face-centered cubic Ru, (111) surface, 4.3 Å film; EAM (force field); surface energy 2.66 J m⁻²
CdGeN2 (space group P3m1); PET-OMAD-S (machine-learned potential); average volume per atom 13.4 Å3/atom
Pt2Si (space group I4/mmm), neutral Pt_{i} center, 24-atom cell; PBEsol; displacement d_max of the most displaced host atom 0.237 Å
Au3Cu (space group Pm-3m), (111) surface, 9.2 Å film; RPBE; calculated band gap E_g 0.00 eV; vs experimental value: bulk Au3Cu (ordered L1_2, Pm-3m): band gap = 0 eV (metallic, no gap)
ScAgGe (space group P-62m), (10-10) surface, 3.9 Å film; PBEsol; surface energy 1.54 J m⁻²
wurtzite AlP (space group P6_3mc), (10-10) surface, 13.5 Å film; PBE0@PBE; EA 3.33 eV
LaZnPO (space group Pmmn), neutral Va_{P} center, under +0.5% of biaxial strain in the (100) plane (on the ordered crystal's own axes), 32-atom cell; PBE (remark: doubtful); total spin magnetic moment of the cell 0.406 Bohr magnetons; maximum site-projected spin moment 0.039 Bohr magnetons
wurtzite AlN, (10-10) surface, 10.8 Å film; PBEsol; VBM depth below vacuum 5.73 eV; vs experimental value: AlN (P63mc): ionisation energy = 9.5 eV (air-exposed epitaxial film, unchanged after sputter and anneal, synchrotron ARUPS)
TiCo2Mn (space group Fm-3m), (110) surface, 6.0 Å film; revPBE (remark: doubtful); work function φ 4.01 eV
HfZrC2 (space group R-3m), (10-10) surface, 5.7 Å film; PBEsol; work function φ 3.96 eV
t-Se, Br_{Se} center, 1 in 27; PBEsol; a-axis length 4.100 Å; lattice parameter c 5.099 Å; average distance from the impurity site to the 2 nearest atoms 2.831 Å; change in cell volume per atom 1.977 %
TaPt3 (space group Pmmn); r2SCAN; a-axis length 4.590 Å; unit cell dimension b 5.571 Å; lattice parameter c 4.894 Å; ρ 20.33 g/cm³; average nearest-neighbor distance 2.779 Å; closest atom–atom distance 2.774 Å; vs experimental value: a = 4.56, b = 5.538, c = 4.874 Å (diffraction, on the paper's own axes)
GeSe, 2D form; PBEsol; VBM depth below vacuum 4.28 eV
TlYS2 (space group R-3m), (11-20) surface, 7.9 Å film; HSE06@PBE; calculated lowest direct bandgap 2.899 eV
In3GaTe4 (space group I-42m), (100) surface, 8.2 Å film; LDA; average nearest-neighbor distance 2.814 Å; film thickness (nucleus to nucleus) 7.021 Å; closest atom–atom distance 2.605 Å
W2MoS6O3 (space group Cmmm); PBE; ΔH_f -0.75 eV per atom
ZrTiNO (space group R3m), neutral Va_{Ti} center, 28-atom cell, from the pure elements; r2SCAN; formation energy 0.69 eV
Sc2ZnO4 (space group R3m); PBE; a-axis length 3.400 Å; lattice parameter c 26.46 Å
CdHgSSe (space group P3m1); PET-OMAD-S (machine-learned potential); G_H 14.00 GPa; Young's modulus (Voigt–Reuss–Hill average) 38.63 GPa; elastic stiffness c11 73.27 GPa; elastic stiffness c12 47.49 GPa; elastic stiffness c13 38.59 GPa; elastic stiffness c33 85.27 GPa
orthorhombic PbCl2, (010) surface, 4.5 Å film; HSE06@PBE; calculated lowest direct bandgap 4.271 eV; vs experimental value: bulk PbCl2 (orthorhombic, Pnma): band gap = 4.86 eV (5 K, from n=1 and n=2 excitons, assumed hydrogenic, exciton series)
SnSi3 (space group P1), Al substituting for Si (site 9 of 9), 1 in 18; PBEsol; mean density of states in a window of roughly ±0.4 eV centred on E_F 0.160 states/eV per atom
CoBr2Cl (space group Cmcm); GW (G0W0@PBE); calculated band gap E_g 1.30 eV
LiMoC2 (space group R-3m), (11-20) surface, 6.1 Å film; LDA; mean density of states in a window of roughly ±0.2 eV centred on E_F 0.256 states/eV per atom
IrWO5 (space group Pm); PBEsol; a-axis length 3.920 Å; unit cell dimension b 3.774 Å; lattice parameter c 6.478 Å; ρ 8.290 g/cm³; average nearest-neighbor distance 1.893 Å; mean nearest-neighbour (NN) distance of tungsten for a coordination number of 6 1.933 Å